Formula; Symmetry; System; Functional; Remark; Computed smallest valence-to-conduction band gap at the same k-point [eV]; experiment
C40 chromium disilicide; -; +3% strain applied along the [0001] axis; GW (G0W0@PBE); -; 0.797; unstrained CrSi2 (P6222): smallest direct gap 0.67 eV (optical absorption)
Sr3HfTiO7; I4mm; +2% biaxial strain in the (110) plane; LAK; -; 2.654; -
HfPtS4; P2/m, monoclinic; -; GW (G0W0@LDA); -; 1.381; -
LaAgOS; P3m1; -; WC; doubtful: the gap is so narrow that the bands may be crossed or inverted; 0.062; -
body-centered tetragonal zinc monoxide; -; +2% strain applied along the [001] axis; HSE06@PBE; -; 2.522; unstrained ZnO (hexagonal, P63mc): band gap 3.35 eV
Al4TeSe2S; -; 2D slab; PBE0@PBE; -; 2.857; -
GaAlN2; P4/mmm, tetragonal; -2% strain applied along the [001] axis; LDA; -; 2.271; -
BaSrZr2O6; P4/mmm, tetragonal; (001) in-plane biaxial strain of +3%, no out-of-plane cell relaxation; HSE06@PBE; -; 5.239; -
GeSnO3; Pm-3m, cubic; -; rSCAN; -; 2.729; -
rocksalt lead monotelluride; -; +0.75% strain applied along the [111] axis; GGA-PBE; -; 0.832; unstrained PbTe (rocksalt, Fm-3m): smallest direct gap 0.32 eV (300 K, direct)
Cu3TaSe2S2; Cmm2; -; LDA; -; 2.065; -
PbCdI4; P3m1, trigonal; (0001) in-plane biaxial strain of +3.6%, no out-of-plane cell relaxation; PBE+D3(BJ); -; 2.064; -
titanium orthosilicate (TiSiO4); P-6m2, hexagonal; -; HSE; -; 5.848; -
RbCl; Fm-3m; on the lattice of KCl; GW (G0W0@LDA); -; 8.145; unstrained RbCl (NaCl type, Fm-3m): band gap 8.2 eV
BiSbSe2Te; R3m, rhombohedral; -; LDA (VWN); -; 0.272; BiSbSe2Te (tetradymite solid solution, R-3m): band gap 0.3 eV (77 K, scanning tunneling spectroscopy)
Zn2SeTe; P3m1, trigonal; -; GW (G0W0@LDA); -; 1.170; ZnSe0.5Te0.5 (alloy, F-43m): band gap 2.3 eV